Simulation summary

Formula & Symmetry & System & Theory & Result & measured \\
\hline
spinel zinc indate & #227 & gap: HSE06, wavelength: 532, thickness: 500 & r²SCAN with independent particles and HSE06's gap & polarization anisotropy of the absorption onset 0.00 eV; linear absorption coefficient at a wavelength of 532 nm 0.00 per μm; photovoltaic efficiency limit for an absorber thickness of 500 nm 1.9 %; independent-particle electronic dielectric constant 3.86; V-number 21.4 & - \\
orthorhombic calcium hafnium oxide & - & - & r²SCANh & enthalpy of formation -3.7 eV per atom & formation enthalpy = -433 kcal/mol (298 K) \\
NbHf$_3$C$_4$ & #221 & - & r²SCAN & V/N 12 Å³ per atom & - \\
AlScZn$_3$O$_6$ & #160 & - & HSE & theoretical minimum vertical gap between the valence and conduction bands 3.90 eV & - \\
ZnAlON & P3m1 & - & r²SCAN & average sound velocity v$_m$ 4.79 km/s; maximum speed of sound in any direction 8.72 km/s; minimum sound velocity over all directions 3.92 km/s; polycrystalline acoustic impedance 37.0 MRayl; Cahill's glass limit of the phonon thermal conductivity at 300 K 1.41 W/(m·K) & - \\
V$_3$Te & #223 & wavelength: 790, thickness: 10 & r²SCAN & lowest of the three principal plasma energies 3.78 eV; principal plasma energy ratio ħω_p,mid/ħω_p,max 1; reflectance at 790 nm 63 %; LSPR quality factor −ε′/ε″ (λ = 790 nm) 0.00; CIELAB L* 84; red–green coordinate a* 1 & - \\
Cd$_4$MgSc$_3$ & #123 & - & r²SCAN & enthalpy of formation -0.3 eV per atom & - \\
Cu3ScS3 & R-3 & - & HSE06 with independent particles & independent-particle optical dielectric constant from the HSE06 band structure 8.03; optical absorption coefficient at 193 nm (HSE06 bands) 69.14 per μm & - \\
anhydrous sodium sulfate-V & - & - & HSE06 with spin-orbit coupling & minimum direct gap minus fundamental gap from HSE06 with spin-orbit coupling 0.03 eV; E$_g$(HSE06) − E$_g$(HSE06+SOC) 0.00 eV & - \\
Bi$_4$Ba$_{10}$O$_3$ & #139 & - & r²SCAN+rVV10 & bulk modulus B$_0$ 39 GPa & - \\
SnAu$_2$Mg$_7$ & #166 & - & r²SCAN & magnetic moment 0.0 μB/atom & - \\
Sn$_2$Pd$_3$Ba & #183 & - & HSE06, intrinsic part, bands filled at 300 K & spin Hall conductivity σ$_{SH}$ from the HSE06 hybrid functional 169 ħ/e S/cm; σ$_{SH}$ (HSE06, spin ∥ spin current) 129 ħ/e S/cm & - \\
AlTlTe$_2$ & #140 & - & r²SCAN, of the electrons alone, at long wavelengths & birefringence 0.043; refractive index 3.120 & - \\
Cu$_4$ZrSi$_2$ & #136 & - & revTPSS & V/N 13 Å³ per atom & - \\
D8m pentatungsten trisilicide & - & - & r²SCAN & enthalpy of formation -0.2 eV per atom & formation enthalpy = -170 kJ/mol \\
VZn$_2$BiO$_6$ & #2 & - & BSE on r²SCAN & O K-edge linear dichroism 3.38 Mb; E$_{CBM}$ − E$_{peak}$ for the first O K-edge XANES peak (BSE) 2.2 eV & - \\
Al$_2$Co$_3$Si & #123 & compare: elements & GGA-PBEsol & PBEsol equilibrium volume 10.98 Å³ per atom; energy of formation ΔE$_f$ (GGA-PBEsol) -0.629 eV per atom; highest PBEsol on-site magnetic moment 0.48 μB & - \\
α-LiAlO2 & R-3m & element: Li & harmonic phonons in HSE06 (as a correction to r²SCAN's) & wavenumber of the lowest-lying q = 0 optical phonon at the HSE06 level (negative for an unstable mode) 247 cm⁻¹; highest Γ-point phonon frequency without LO-TO splitting (HSE06) 736 cm⁻¹; wavenumber of the softest cell-doubling phonon with the HSE06 hybrid functional (negative when imaginary) 106 cm⁻¹; frequency of the most unstable phonon mode in HSE06 (negative, or 0 if all modes are stable) 0 cm⁻¹; maximum phonon frequency (HSE06) 859 cm⁻¹; average phonon frequency (HSE06) 457 cm⁻¹ & - \\
ThSbTe & #129 & - & r²SCAN & V/N 30 Å³ per atom & - \\
Ti$_2$Tl$_2$O$_7$ & #12 & - & r²SCAN & enthalpy of formation -2.1 eV per atom & - \\
hexagonal gallium sesquisulfide & #169 & - & r²SCANh & enthalpy of formation -0.8 eV per atom & Ga2S3 (Cc): formation enthalpy = -516.3 kJ/mol, or -1.07 eV/atom (298 K) \\
CaHoV2O6 & P21 & - & r²SCAN+U, with HSE06's ε∞ & static dielectric constant κ 24 & - \\
double perovskite strontium copper tellurate & - & - & HSE & maximum phonon frequency ω$_{max}$ at Γ (HSE06, no NAC) 761 cm⁻¹; Raman scattering efficiency of the strongest peak above 50 cm⁻¹ (HSE06) 364.3 10⁻⁹ per cm and steradian; total Raman dS/dΩ (HSE06, non-LO modes with ω > 50 cm⁻¹) 591.7 10⁻⁹ per cm and steradian; area of the most intense Raman band as a percentage of the total spectral area (HSE06) 62 %; position of the strongest Raman peak (HSE06) 761 cm⁻¹ & highest zone-centre phonon = 750.6 cm⁻¹ (polycrystal, 295 K, Raman) \\
V3MoO6 & R3 & - & r²SCAN+rVV10 & enthalpy of formation -2.5 eV per atom & - \\
Sc$_2$GeTe & #166 & - & HSE & ρ 5.17 g/cc; energy relative to competing phases 24 meV/atom & - \\
antiperovskite TlEr$_3$C & - & (110)-oriented surface & r²SCAN & vacuum work function 2.4 eV & - \\
silver(I) sulfide & #63 & - & HSEsol & static dielectric constant κ 10 & Ag2S (P21/c): static permittivity = 10 (300 K) \\
Sn$_5$Na & #113 & - & r²SCAN & magnetic moment 0.0 μB/atom & - \\
sodium zinc orthosilicate & #7 & - & Boltzmann equation in r²SCAN & proportion of κ$_L$ due to wave-like phonon tunnelling at 300 K (Boltzmann equation, r2SCAN) 7.00 %; lattice thermal conductivity anisotropy ratio κ$_{max}$/κ$_{min}$ at 300 K (BTE, r2SCAN) 1.56; smallest eigenvalue of the κ$_L$ tensor at 300 K (r2SCAN-BTE) 4.21 W/(m·K); average relative linewidth ⟨Γ/ω⟩ at 300 K from the r2SCAN phonon Boltzmann equation 2.60 %; average lattice thermal conductivity at 300 K (r2SCAN) 5.3 W/(m·K) & - \\
Sr$_6$N$_3$Cl$_2$F & #164 & - & rev-vdW-DF2 & enthalpy of formation -1.8 eV per atom & - \\
Sc5SiTe5 & C2/m & (001) surface & r²SCAN & vacuum work function 4.5 eV & - \\
Hf$_2$Y$_3$N$_4$ & #164 & - & rev-vdW-DF2 & V/N 15 Å³ per atom & - \\